[GGA-PBEsol] rhombohedral LN (space group R3c), -2% strain applied along the [1-100] axis (remark: without LO-TO splitting): highest zone-center phonon frequency = 879 cm⁻¹ [lab value: unstrained LiNbO3 (R-3): highest zone-centre phonon 738 cm⁻¹ (powder, Raman scattering)]
[GGA-PBEsol] Al₂Ru (space group I4/mmm), under 20 GPa pressure: calculated band gap = 0.0 eV [lab value: Al2Ru (Fddd) at ambient pressure: band gap 0.3 eV (polycrystal, 95% dense, Arrhenius fit of resistivity above 500 K)]
[PET-OMat-S+D3(BJ) (machine-learned potential)] AlGa₅N₆ (space group P3m1), -1.5% biaxial strain parallel to (0001): volume = 11 Å³ per atom
[GGA-PBEsol] MnFe2Co (space group P-6m2) (remark: doubtful): net magnetic moment = 0.6 μB per atom